SnGeSi2O8 [Immm, No. 71] (+1% uniaxial strain parallel to [100]) was studied in r2SCAN, where its maximum distance from Ge to its first-shell neighbors equals 1.992 Å and its mean strain normal to the load axis equals -0.310 %.
β-LiAl [Fd-3m, No. 227] (at 2.5 GPa) was studied in r2SCAN, where its volume per atom equals 15.2 Å3/atom.
ZrTi3Si3Ge [Pm, No. 6] ((001)-plane biaxial strain: -3%) was studied in PBEsol, where its electronic density of states near the Fermi level (within about 0.2 eV) equals 0.378 states/eV per atom and its mean in-plane normal stress in the tension-positive convention equals -8.509 GPa.
TiNbGe4 [F222] was studied in r2SCAN+rVV10 (remark: doubtful: it includes the strain energy of another functional's geometry), where its E_form equals -0.40 eV per atom.
Mn6O [P-31m, No. 162] was studied in WC, where its electronic density of states near the Fermi level (within about 0.2 eV) equals 1.152 states/eV per atom.
Within r2SCAN, tetragonal PbTiO3 is found to have a harmonic mean of the directional hole effective masses of 0.521 m₀.
Within r2SCAN, ordered W0.5Mo0.5Si2 [C2/m, No. 12] is found to have an electronic density of states near the Fermi level (within about 0.2 eV) of 0.071 states/eV per atom.
siderite (FeCO3) [R-3c] was studied in PBEsol, where its volume per atom equals 9.4 Å3/atom. Experiment gives it a volume of 9.75 Å³/atom (diffraction).
Within r2SCAN+rVV10, LaGa6 [Pm-3m] is found to have an E_form of 0.22 eV per atom.
ordered AlSe0.5S0.5 [R3m, No. 160] was studied in PBE+D3(BJ), where its elastic stiffness constant C13 equals 9.45 GPa, its elastic stiffness constant C33 equals 36.33 GPa and its elastic stiffness constant C44 equals 9.32 GPa.
NbO2 [Pbca, No. 61] ((001)-plane biaxial strain: +2%) was studied in PBE, where its a-axis lattice constant equals 5.113 Å, its unit-cell parameter b equals 5.423 Å, its cell length c equals 9.723 Å, its density equals 6.155 g cm⁻³, its mean distance to the closest neighbouring atom equals 2.085 Å and its distance from oxygen to the closest atom in its first coordination shell equals 2.048 Å. In experiments on unstrained NbO2 (I41/a), the density is 5980 kg/m³.
Within PBEsol, wurtzite AlN [P63mc, No. 186] is found to have a lowest Γ-point phonon frequency excluding acoustic modes (imaginary reported as negative) of 235.8 cm-1, a ⟨ε∞⟩ of 4.532, an orientationally averaged refractive index in the long-wavelength limit of 2.129 and a linear birefringence (e-ray index minus o-ray index) of 0.054. Measurements on it find an electronic permittivity of 4.6 and a refractive index of 2.2.
Within PW91, CaBi3 [Pm-3m] is found to have an E_form of -0.42 eV per atom.
Co2PtPd [Pmmm, No. 47] ((001)-plane biaxial strain: -0.75%) was studied in PBEsol, where its electronic density of states near the Fermi level (within about 0.2 eV) equals 1.157 states/eV per atom, its ⟨vF⟩ equals 3.125 10⁵ m/s, its spin polarization near the Fermi level equals -67.56 %, its maximum local spin moment equals 1.822 Bohr magnetons and its mean in-plane normal stress in the tension-positive convention equals -3.529 GPa.
Within PBE, Lu2GaAlO6 [Cm, No. 8] is found to have an E_form of -2.92 eV per atom.
Within GFN1-xTB (tight binding), ordered InP0.75As0.25 [Cm, No. 8] is found to have a Voigt–Reuss–Hill shear modulus of 22.11 GPa and a modulus of elasticity (Hill average) of 59.43 GPa.
CrO3 [Ama2, No. 40] ((010)-plane biaxial strain: +1.6%) was studied in r2SCANh, where its calculated band gap Eg equals 2.93 eV. In the lab, unstrained CrO3 (Ama2) shows an optical gap of 2.0 eV.
LiDy4FeCd2 [R-3m, No. 166] was studied in PBEsol, where its calculated band gap Eg equals 0.00 eV.
Within r2SCAN, ordered AlP0.25As0.75 [Pmm2, No. 25] is found to have a calculated band gap Eg of 1.66 eV.
Sr2Pd4As2SbP [P4mm] (+0.8% biaxial strain in the (100) plane) was studied in rSCAN, where its electronic density of states near the Fermi level (within about 0.2 eV) equals 0.416 states/eV per atom.
Within PBE, Ni [I4/mmm, No. 139] (remark: doubtful) is found to have an electronic density of states near the Fermi level (within about 0.4 eV) of 2.139 states/eV per atom.
Within r2SCAN, wurtzite HgTe is found to have an incompressibility of 40 GPa. Experimentally, HgTe (zincblende, F-43m) has a bulk modulus of 42.3 GPa.
Within PBE, Li2NbBiO6 [R-3, No. 148] is found to have a calculated lowest direct bandgap of 1.526 eV.
CoNi2Cu2 [I4/mmm, No. 139] was studied in r2SCAN, where its total magnetic moment per atom equals 0.61 Bohr magnetons per atom.